Calculated properties

DFT (r2SCAN) predicts that Yb2CH2 in P-3m1 has an atomic volume of 13 Å³ per atom.
r2SCAN+U predicts that Cs2NiTcO6 in P-1 has an atomic volume of 21 Å³ per atom.
DFT (r2SCAN) predicts that GdY3S3 in Pm-3m has an atomic volume of 24 Å³ per atom.
DFT (PBE) gives DyMg in Pm-3m an atomic volume of 27 Å³ per atom. Experiment gives it a volume of 27.13 Å³/atom (diffraction).
DFT (PBE) predicts that Ca3CdPb2 in P-3m1 has an atomic volume of 30 Å³ per atom.
DFT (r2SCAN) predicts that Pb2PdF6 in Cmce has an atomic volume of 16 Å³ per atom.
r2SCANh gives NaAlS2 in R-3m an atomic volume of 18 Å³ per atom.
DFT (PBE) predicts that TaNiP2 in Pnma has an atomic volume of 14 Å³ per atom.
DFT (PBE) gives HfCo3B2 in Cmmm (no spin) an atomic volume of 10 Å³ per atom. In experiments on HfCo3B2 (P6/mmm), the volume is 10.27 Å³/atom (diffraction).
DFT (r2SCAN) gives ThCo2Si2 in I4/mmm an atomic volume of 16 Å³ per atom.
DFT (r2SCAN) gives SrPtB in P2_13 an atomic volume of 19 Å³ per atom.
r2SCAN+U predicts that KPdCrF6 in Pmmm has an atomic volume of 15 Å³ per atom.